Calculated properties

PBEsol+U run on UGd6O12 (R-3) finished: average volume per atom = 14.5 Å³ per atom
r²SCAN run on Mg4SiGe3P2As6 (P1), -1.5% [001] uniaxial strain finished: average volume per atom = 23.5 Å³ per atom
SevenNet-0 (machine-learned potential) run on Sn2AuSr (Cmcm), -2% [100] uniaxial strain finished: average volume per atom = 28.5 Å³ per atom
PET-MAD-S 1.6 (machine-learned potential) run on W3TaC2N2 (Cm), +1.6% [001] uniaxial strain finished: average volume per atom = 10.6 Å³ per atom
PET-MAD-S 1.6 (machine-learned potential) run on Cs2I3BrF2 (I4mm) finished: average volume per atom = 37.7 Å³ per atom
r²SCAN run on manganese pyrovanadate (Mn2V2O7) (C2/c) finished: average volume per atom = 13.6 Å³ per atom [lab value: Mn2V2O7 (C2/m): volume = 12.85 Å³/atom (diffraction)]
r²SCAN run on SnZn4Mn (R3m) (remark: doubtful) finished: average volume per atom = 16.4 Å³ per atom
PBEsol run on cubic CsPbBr3 (Pm-3m), +1% uniaxial strain along [110] finished: average volume per atom = 40.7 Å³ per atom [lab value: unstrained CsPbBr3 (Pm-3m): volume = 40.45 Å³/atom (diffraction)]
rVV10 run on CH3Cl (P2_1/c) finished: average volume per atom = 12.1 Å³ per atom
r²SCAN run on AlRhSr2 (R3m) finished: average volume per atom = 33.2 Å³ per atom
rev-vdW-DF2 run on In5Ga3Se8 (P3m1), -1% uniaxial strain along [11-20] finished: average volume per atom = 27.9 Å³ per atom
MACE-MPA-0 (machine-learned potential) run on PtTlF3 (Pm-3m) finished: average volume per atom = 17.2 Å³ per atom
PBEsol run on zirconium monosulfide (ZrS) (P4/nmm), biaxial ε_∥ = -3%, (110) plane finished: average volume per atom = 16.4 Å³ per atom [lab value: unstrained ZrS (P4/nmm): volume = 19.88 Å³/atom (diffraction)]
r²SCAN run on Au2LaGeSb (P4/nmm) finished: average volume per atom = 23.1 Å³ per atom
r2SCAN+SOC run on CuPt5Si (P4/mmm) finished: average volume per atom = 14.9 Å³ per atom
MACE-MPA-0 (machine-learned potential) run on Zr3C2 (P4/mbm) finished: average volume per atom = 13.6 Å³ per atom
r²SCAN run on Rb3MnCl5 (I4/mcm) finished: average volume per atom = 31.1 Å³ per atom
MACE-MPA-0+D3(BJ) (machine-learned potential) run on BiCuO2 (P2_1/m) finished: average volume per atom = 16.0 Å³ per atom
SevenNet-l3i5 (machine-learned potential) run on Ti3Sr2BaO9 (P-3m1), biaxial ε_∥ = +1.6%, (0001) plane finished: average volume per atom = 12.8 Å³ per atom
HSE06 run on silver lanthanum tungstate (LaAgW2O8) (I-4) finished: average volume per atom = 14.3 Å³ per atom
r2SCAN+rVV10 run on IrTe6I3 (R-3c) finished: average volume per atom = 34.6 Å³ per atom
r²SCAN run on AlCoFe2C (P4/mmm), 1.5 GPa (remark: doubtful) finished: average volume per atom = 10.7 Å³ per atom
r²SCAN run on C14 TiCr2 (P63/mmc), -1.5% biaxial strain in the (10-10) plane finished: average volume per atom = 13.0 Å³ per atom [lab value: unstrained TiCr2 (P63/mmc): volume = 14.05 Å³/atom (diffraction)]
r2SCAN+D3(BJ) run on AlNi5Se2 (I4/mmm), biaxial ε_∥ = +1.5%, (001) plane finished: average volume per atom = 14.4 Å³ per atom
PBEsol run on ordered Ge0.5Si0.5O2 (C222_1), biaxial ε_∥ = +1%, (010) plane finished: average volume per atom = 14.9 Å³ per atom
PBEsol run on Co4FeZr (F-43m), biaxial ε_∥ = -2.4%, (001) plane finished: average volume per atom = 11.9 Å³ per atom
PET-OMat-S (machine-learned potential) run on Sc3InN2 (P63/mmc) finished: average volume per atom = 15.4 Å³ per atom
r²SCAN run on CdCu2GeS2Te2 (Ama2), biaxial ε_∥ = +2.4%, (100) plane finished: average volume per atom = 24.7 Å³ per atom
HSE03+SOC run on Ga2NiIr2Zr3Mg (Amm2) finished: average volume per atom = 17.1 Å³ per atom
PBEsol run on ordered Mg0.8Zn0.2Se (R-3m) finished: average volume per atom = 19.8 Å³ per atom
PBEsol run on Zn3Rh2Y (P6/mmm) finished: average volume per atom = 16.2 Å³ per atom
PBEsol run on Ni8Nb (I4/mmm), biaxial ε_∥ = -0.75%, (100) plane finished: average volume per atom = 10.9 Å³ per atom